Calculated properties

RbPSe6 (Pca21) | PBE | length of lattice vector a 12.437 Å | lattice parameter b 7.069 Å [experimental value: a = 11.776, b = 6.858, c = 11.46 Å (293 K, diffraction, on the paper's own axes)]
face-centered cubic elemental lead | r2SCAN+rVV10 | bulk modulus B0 48 GPa [experimental value: bulk modulus = 46 GPa (fcc)]
zinc hexathiohypodiphosphate (No. 12) | r²SCAN | length of lattice vector a 5.972 Å | lattice parameter b 10.347 Å | lattice constant c 7.011 Å | β angle 106.36 ° [experimental value: a = 5.98, b = 10.347, c = 6.806 Å (295 K, powder XRD, on the paper's own axes)]
erbium aluminium garnet (No. 230) | vdW-DF-cx | formation energy -3.44 eV atom⁻¹
Ru2Si2U (No. 139) | r2SCAN, harmonic (remark: the same as without the splitting, since it is a metal in r²SCAN) | NAC-corrected ω_max at Γ 417 cm^-1
tellurantimony (antimony tritelluride) | LDA (remark: without LO-TO splitting) | maximum zone-center phonon frequency (no LO-TO splitting) 166 cm^-1 [experimental value: highest zone-centre phonon = 165 cm⁻¹ (rhombohedral, Raman spectroscopy)]
C14 Mn2Sc (No. 194) | optB88-vdW | Mn spin moment 1.48 μ_B
Heusler Pd2TiSn (Fm-3m) | revPBE | formation energy -0.58 eV atom⁻¹
InPd2Ti (No. 225) | LAK | atomic volume 17.3 Å³/atom
C14 Laves phase Cr2Ti | BLYP | Ti spin moment 0.00 μ_B | Cr spin moment 0.00 μ_B
diamond-cubic germanium | revTPSS (remark: the same as without the splitting, since it has no polar mode) | NAC-corrected ω_max at Γ 292 cm^-1 [experimental value: zone-centre LO phonon = 303 cm⁻¹ (298 K)]
samarium orthochromite (No. 62) | AM05 | longitudinal sound speed cl 6.50 km s⁻¹ | vT 3.50 km s⁻¹ | Debye temperature TD 521 K
Mn7O12Si (No. 142) | PBEsol (remark: in the listed cell's axes, as a mean over any domains of the calculated Fdd2 structure) | elastic constant C11 252 GPa | elastic constant C12 134 GPa | elastic constant C13 137 GPa | elastic constant C33 297 GPa | elastic constant C44 80.5 GPa | elastic constant C66 62.5 GPa
rock-salt RbI (Fm-3m) | HSE06 | atomic volume 51.7 Å³/atom [experimental value: volume = 49.21 Å³/atom (diffraction)]
NaCl-type calcium monoselenide | r2SCAN0 | zone-center transverse-optic mode frequency ωTO 183 cm^-1 [experimental value: zone-centre TO phonon = 168 cm⁻¹]
Bi2Cl3Cs3I6 (No. 164) | r²SCAN | formation energy -1.31 eV atom⁻¹
osmium diantimonide (No. 58) | HSE06, corrected for spin-orbit coupling | formation energy -0.15 eV atom⁻¹ [experimental value: formation enthalpy = -22.2 kJ/mol (powder, high-temperature direct synthesis calorimetry)]
Y3Ga5O12 (Ia-3d) | HSEsol | calculated band gap 5.44 eV [experimental value: optical gap = 5.5 eV (295 K, absorption onset)]
mercury(II) sulfate (No. 31) | optB88-vdW | atomic volume 13.1 Å³/atom [experimental value: volume = 12.59 Å³/atom (diffraction)]
Fe4O5 (Cmcm) | vdW-DF-cx | atomic volume 9.6 Å³/atom [experimental value: volume = 9.94 Å³/atom (diffraction)]
Gd5Si3 (No. 193) | PBEsol | Gd spin moment 7.14 μ_B
nickelous carbonate (No. 167) | MS2 | formation energy -1.31 eV atom⁻¹ [experimental value: formation enthalpy = -689 kJ/mol (rhomb, 298 K)]
beta-silver monoiodide (No. 186) | MS2 | bulk modulus B0 29 GPa [experimental value: bulk modulus = 24 GPa (β)]
α-beryllium dihydride (No. 72) | BLYP | formation energy -0.19 eV atom⁻¹ [experimental value: BeH2 (phase not stated): formation enthalpy = -19.05 kJ/mol (298 K)]